Calculated properties

## Mo2WHfN4 (space group P2/m, No. 10), +1% equibiaxial strain in (100)
SevenNet-l3i5 (machine-learned potential) results
energy difference ΔE with respect to the unstrained lattice: 3.534 meV atom⁻¹
average in-plane stress (σxx + σyy)/2 (tensile > 0): 5.371 GPa

## NbTa2VO8 (space group Cmm2, No. 35)
SevenNet-0 (machine-learned potential) results
frequency of the lowest Γ-point optical mode (negative values denote imaginary frequencies): 68.72 cm-1

## LaCoAl4 (space group Pmma), -1.6% uniaxial strain along [001]
CHGNet 0.3.0 (machine-learned potential) results
energy difference ΔE with respect to the unstrained lattice: 0.545 meV atom⁻¹
uniaxial stress (+ tensile, − compressive): -0.526 GPa

## MoW4V3Zr2 (space group Cmm2, No. 35), uniaxial strain ∥ [010]: +2%
PBEsol results
mean density of states in a window of roughly ±0.2 eV centred on EF: 0.936 states/eV per atom
energy difference ΔE with respect to the unstrained lattice: 4.006 meV atom⁻¹
uniaxial stress (+ tensile, − compressive): 4.297 GPa

## cubic perovskite GeTiO3
MACE-MPA-0 (machine-learned potential) results
remark: without LO-TO splitting
ω_max(Γ): 521 cm-1

## AlAuCu2 (space group F-43m, No. 216), with the lattice vectors of Cu2AuSn
PBEsol results
remark: without LO-TO splitting
ω_max(Γ): 178 cm-1

## SnZnSe2 (space group Pm, No. 6)
HSE06@PBE results
calculated VBM–CBM gap: 0.6 eV

## Sn5SSe4 (space group R-3m, No. 166), -1% equibiaxial strain in (0001)
PBEsol results
unit-cell edge length a: 4.136 angstrom
c-axis length: 51.67 angstrom
density: 6.125 g/cc
nearest-neighbor distance averaged over all atoms: 2.936 angstrom
shortest Sn–neighbor distance in the first coordination shell: 2.879 angstrom
longest Sn–X distance (X = first-shell neighbor): 2.963 angstrom

## InGaSeTe (space group Cm), -1% biaxial strain in the (100) plane
PBEsol results
atomic volume: 24 A^3/atom

## ZnMgO2 (space group R-3m, No. 166)
PBE+rVV10L results
calculated VBM–CBM gap: 2.2 eV
observed: Mg0.5Zn0.5O (alloy): band gap = 4.5 eV (film)

## NaMnF3 (space group Pm-3m)
TPSS results
net magnetic moment μ: 0.0 Bohr magnetons per atom

## fluorite CaF2, +2% equibiaxial strain in (001)
HSE06@PBE results
calculated Eg (direct): 9.147 eV
observed: unstrained CaF2 (Fm-3m): smallest direct gap = 12.1 eV (far-UV reflectance)

## SnGeSiSe6 (space group P2, No. 3)
PBEsol results
remark: doubtful: the result may have an error that comes from the set-up or the analysis
average Se-site bond length (first coordination sphere): 2.389 angstrom

## TaNb2PO10 (space group Pm)
r2SCAN results
remark: doubtful
me*: 1.39 m₀

## LaGe2TaO6 (space group C2/m, No. 12)
PBEsol results
atomic volume: 15 A^3/atom

## HgMgSeTe (space group P3m1, No. 156), with the lattice vectors of CdHgSeTe
PBEsol results
nearest-neighbor distance averaged over all atoms: 2.670 angstrom
mean distance d_avg of the 4 nearest atoms from the Mg site: 2.729 angstrom